Al<sub>2</sub>GaPN<sub>2</sub> (Cm, no. 8)
functional: PBEsol
mean atomic volume: 13 Å³ per atom

cesium auride (Pm-3m, no. 221), +2.4% biaxial strain in (110), no Poisson relaxation
functional: mBJ
computed energy band gap: 1.1 eV
experiment: unstrained CsAu (CsCl type, Pm-3m): optical gap = 2.6 eV (298 K)

GaAl2As3 (I-4m2)
functional: PET-OMAD-S (machine-learned potential)
mean atomic volume: 23 Å³ per atom

vacancy-ordered double perovskite rubidium hexachlorotitanate (Fm-3m, no. 225)
functional: PET-OMAD-S (machine-learned potential)
mean atomic volume: 27 Å³ per atom
experiment: volume = 27.13 Å³/atom (diffraction)

AlGaN<sub>2</sub> (P3m1, no. 156), (0001) plane strained biaxially by +1.2%
functional: PBEsol
lattice strain Δd/d<sub>0</sub> of the (0001) planes: -0.622 %

fluorite-type mercury(II) fluoride
functional: optB88-vdW
arithmetic mean of the Voigt and Reuss shear moduli: 12.06 GPa
Young's modulus (Voigt–Reuss–Hill average): 34.64 GPa
second-order elastic constant C<sub>11</sub>: 136.1 GPa
second-order elastic constant C<sub>12</sub>: 66.63 GPa
second-order elastic constant C<sub>44</sub>: 4.81 GPa

ZrNi2Si2 (I4/mmm)
functional: PET-OMAD-S (machine-learned potential)
second-order elastic constant C<sub>44</sub>: 89.98 GPa
Voigt-Reuss-Hill Poisson ratio ν<sub>VRH</sub>: 0.323
aggregate compressional wave velocity V<sub>P</sub>: 6.259 km s⁻¹
S-wave velocity of the polycrystalline material: 3.198 km s⁻¹
Debye temperature from elastic constants: 448.8 K

In<sub>2</sub>Pt (Fm-3m, no. 225)
functional: PBE
mean atomic volume: 22 Å³ per atom
experiment: volume = 21.48 Å³/atom (diffraction)